[DFT-HSE06] 10H-ZnS: computed smallest direct gap = 3.293 eV; vs experimental value: ZnS (cubic, F-43m): band gap 3.8 eV (single crystal)
[DFT-r2SCAN] ordered Ta1.5Nb0.5WAg in Pmm2, external pressure of 12 GPa: lattice constant a = 3.249 Å, lattice constant b = 6.489 Å, lattice constant c = 6.220 Å, density = 15.44 g/cm³, mean distance to the nearest neighbour = 2.746 Å, shortest distance from W to its first shell of neighbours = 2.721 Å
[DFT-r2SCAN] IrCu3 in C2/m: volume = 12 Å³/atom
[TASK] CS2 in Pbcn: computed smallest direct gap = 4.009 eV
[MACE-MPA-0 (machine-learned potential)] Zr2AlO5 in Cmcm: bulk modulus = 145 GPa
[rVV10] C4Te6 in P2_1/c, external pressure of 4 GPa: longest distance from Te to its first shell of neighbours = 2.134 Å, change in volume = -13.81 %
[GW (G0W0@r²SCAN)] Na2MnF6 in P-31m, FM: computed band gap = 7.1 eV
[DFT-HSE06] Mn5B2 in C2/c, keeping the Mn5C2 lattice: density of states within about 0.4 eV of the Fermi level = 0.615 states/eV per atom
[vdW-DF-cx] La2Si2O7 in C2/m: mean electron mass = 0.67 m_e
[PET-OMat-S (machine-learned potential)] VPt4Ge3 in I4/mmm (remark: without LO-TO splitting): top optical phonon = 227 cm-1
[DFT-HSE06] ZrPd2Al in P6_3/mmc: density of states within about 0.2 eV of the Fermi level = 0.461 states/eV per atom
[DFT-HSE06] Mg2AgAlTe4 in I-42m: computed smallest direct gap = 2.630 eV
[DFT-r2SCAN] Au2CdGeTe4 in Amm2: density of states within about 0.2 eV of the Fermi level = 0.391 states/eV per atom
[revTPSS] ZrSiC2 in P3m1, ε_biax = +1.5% in the (0001) plane: hole mass (harmonic mean over directions) = 0.388 m_e
[HSE03] ordered Ti0.5Zr0.5S1.75Se0.25 in P3m1: computed band gap = 0.5 eV
[r²SCAN+rVV10] V2WFe in Fm-3m: density of states within about 0.2 eV of the Fermi level = 0.400 states/eV per atom
[DFT-HSE06] VRuCoPt in Pmmm: density of states within about 0.2 eV of the Fermi level = 0.321 states/eV per atom, mean Fermi velocity = 5.840 10⁵ m/s, shear modulus (Hill average) = 186.7 GPa, Young's modulus (Hill average) = 463.0 GPa, Poisson's ratio (Hill average) = 0.240, longitudinal speed of sound in a polycrystal = 6.402 km/s
[MS1] CsCl-type MnPd, biaxially strained by -3% in the (111) plane, cell otherwise fixed (remark: not the ground state; doubtful): mean Fermi velocity = 5.613 10⁵ m/s
[DFT-r2SCAN] ScAgLiAl in F-43m: density = 4.605 g/cm³, mean distance to the nearest neighbour = 2.796 Å, lattice constant a = 6.458 Å, mean distance from the Ag site to its 8 nearest neighbours = 2.796 Å
[PET-OMat-S (machine-learned potential)] SrPtGe3 in I4mm, ε_biax = -1.5% in the (001) plane: energy relative to the unstrained cell = 3.461 meV/atom, mean in-plane stress, positive in tension = -1.724 GPa
[DFT-PBEsol] ZrGeO4 in P4/nbm, ε_biax = +2% in the (001) plane: volume = 11 Å³/atom; vs experimental value: unstrained ZrGeO4 (I41/a): volume 10.41 Å³/atom (diffraction)
[DFT-HSE06] NaAc2FeS6 in Fm-3m (remark: doubtful: it includes the strain energy of another functional's geometry): energy of formation = -1.3 eV/atom
[DFT-r2SCAN] ZnCdSbN3 in Cm: median energy of the optical transitions = 4.486 eV
[MACE-MPA-0 (machine-learned potential)] Sr4Sn3O10 in I4/mmm, ε_biax = +1.6% in the (100) plane: energy relative to the unstrained cell = 6.250 meV/atom, mean in-plane stress, positive in tension = 4.172 GPa
[GFN1-xTB (tight binding)] In2Ga3As5 in Imm2: elastic Debye temperature = 240.1 K
[DFT-r2SCAN] In2B2N3P in Imm2: hole mass (harmonic mean over directions) = 0.294 m_e
[HSE06+D3] C12H10S2 in P2_1/c: volume = 11 Å³/atom
[DFT-r2SCAN] Sc3HfCo4 in Pmmm, biaxially strained by +1.5% in the (001) plane, cell otherwise fixed: computed band gap = 0.0 eV
[r²SCAN+D3(BJ)] CdN3 in P2_1/c: computed smallest direct gap = 1.542 eV
[PET-MAD-S 1.6+D3(BJ) (machine-learned potential)] SrGeV2O8 in P-3: bulk modulus = 35 GPa
[DFT-r2SCAN] HfWMn4 in F-43m, +4.5% uniaxial strain along [111], other dimensions held (remark: doubtful: the average over energy may be far from the value at the Fermi level itself, and can even change the other way): density of states within about 0.2 eV of the Fermi level = 1.526 states/eV per atom
[DFT-PBEsol] K2CdCl4 in C2/m: shear modulus (Hill average) = 9.21 GPa, Young's modulus (Hill average) = 23.47 GPa, Poisson's ratio (Hill average) = 0.274, longitudinal speed of sound in a polycrystal = 3.161 km/s, transverse speed of sound in a polycrystal = 1.765 km/s